Zr<sub>3</sub>Ge<sub>3</sub>Ta<sub>2</sub>C<sub>2</sub> (space group Fmmm, orthorhombic)
functional: HISS
calculated VBM–CBM gap: 0.0 eV

SrMg2P2O8 (space group P-3)
functional: DFT-HSE06
calculated VBM–CBM gap: 6.7 eV

NdNi4Ag (space group F-43m, cubic)
functional: DFT-PBEsol
calculated VBM–CBM gap: 0.0 eV

SrCaAgBi intermetallic (space group F-43m, cubic), at the lattice parameters of SrCaAgSb
functional: DFT-r2SCAN
remark: doubtful: the gap is so narrow that the bands may be crossed or inverted
calculated VBM–CBM gap: 0.1 eV

Ga<sub>3</sub>AlPSb<sub>3</sub> (space group Cm, monoclinic), ε<sub>biax</sub> = +2% in the (010) plane
functional: DFT-HSE06
calculated VBM–CBM gap: 0.5 eV

Bi2O2S (space group P-3m1)
functional: LAK
calculated VBM–CBM gap: 2.2 eV

Cs<sub>2</sub>NaSbSe<sub>4</sub> (space group I-42m, tetragonal)
functional: vdW-DF3-opt1
calculated VBM–CBM gap: 1.4 eV

lead mercury telluride Pb<sub>2</sub>Hg<sub>3</sub>Te<sub>5</sub> (space group I-4m2, tetragonal), at the lattice parameters of Cd<sub>2</sub>Hg<sub>3</sub>Te<sub>5</sub>
functional: GW (G0W0 from r2SCAN)
calculated VBM–CBM gap: 0.9 eV

barium copper aluminum silicide BaCuAlSi<sub>2</sub> (space group I-4m2, tetragonal), ε = +1.6% along [001], all other strain components zero
functional: N12-SX
calculated VBM–CBM gap: 0.0 eV

GaAl<sub>2</sub>As<sub>2</sub>Sb (space group I-4m2, tetragonal), under uniaxial strain of +1.5% in the [100] direction
functional: DFT-HSE06
calculated VBM–CBM gap: 1.6 eV

indium aluminum phosphide In<sub>4</sub>AlP<sub>5</sub> (space group I-4m2, tetragonal)
functional: DFT-PBEsol
calculated VBM–CBM gap: 1.0 eV
lab value: Al0.2In0.8P (P63mc): band gap 1.8 eV (nanostructure, 300 K, broad cathodoluminescence peak assigned to the shell)

MoRu<sub>3</sub>Cu<sub>2</sub> intermetallic (space group P4/mmm, tetragonal)
functional: DFT-PBEsol
calculated VBM–CBM gap: 0.0 eV

Li<sub>3</sub>Ag<sub>2</sub>AuAt<sub>6</sub> (space group P31m, trigonal)
functional: DFT-HSE06
calculated VBM–CBM gap: 1.8 eV

tungsten aluminum silicide W<sub>3</sub>Al<sub>2</sub>Si<sub>4</sub> (space group C2, monoclinic)
functional: DFT-r2SCAN
calculated VBM–CBM gap: 0.0 eV

lanthanum copper sulfide LaCuS<sub>2</sub> (space group P3m1, trigonal), shear strain of +2.25% between the [0001] and [1-100] directions
functional: HISS
calculated VBM–CBM gap: 3.1 eV

Zn<sub>4</sub>SSe<sub>3</sub> (space group R3m, rhombohedral)
functional: GW (G0W0 from r2SCAN)
calculated VBM–CBM gap: 2.7 eV

LaNiBi (space group F-43m), +1.2% shear strain between [001] and [110]
functional: HISS+SOC
calculated VBM–CBM gap: 0.3 eV

CaTiGa intermetallic (space group P4/nmm, tetragonal), at the lattice parameters of CaScGa
functional: HSE12s+SOC
calculated VBM–CBM gap: 0.0 eV

half-Heusler ZrRuTe, under uniaxial strain of +2.4% in the [111] direction
functional: DFT-HSE06
calculated VBM–CBM gap: 1.8 eV

magnesium cadmium oxide Mg<sub>2</sub>CdO<sub>3</sub> (space group Immm, orthorhombic)
functional: DD-RSH-CAM
calculated VBM–CBM gap: 4.7 eV

manganese nickel palladium oxide MnNiPdO<sub>6</sub> (space group P312, trigonal)
functional: MS2
calculated VBM–CBM gap: 1.3 eV

Al<sub>2</sub>GaB<sub>2</sub>P<sub>5</sub> (space group Cm, monoclinic), under uniaxial strain of +3% in the [010] direction
functional: vdW-DF3-opt1
calculated VBM–CBM gap: 0.6 eV

LaInSiSn (space group Pmmm)
functional: HISS+SOC
calculated VBM–CBM gap: 0.0 eV

La2GaAl2Ge (space group P-6m2), +1% biaxial strain in the (0001) plane
functional: DFT-HSE06
calculated VBM–CBM gap: 0.0 eV